Computed values

PBE gives NiAs-type vanadium phosphide (P6_3/mmc) a mean atomic volume of 13 A^3/atom. As measured, it has a volume of 13.62 Å³/atom (diffraction).

MACE-MPA-0 (machine-learned potential) predicts that Li4SeS (P4/mmm) has a mean atomic volume of 17 A^3/atom.

PBEsol predicts that MgCd3Se2TeS (Pm) has a mean atomic volume of 28 A^3/atom.

MACE-MPA-0 (machine-learned potential) predicts that Hf3Zr3O2 (P321) has a mean atomic volume of 18 A^3/atom.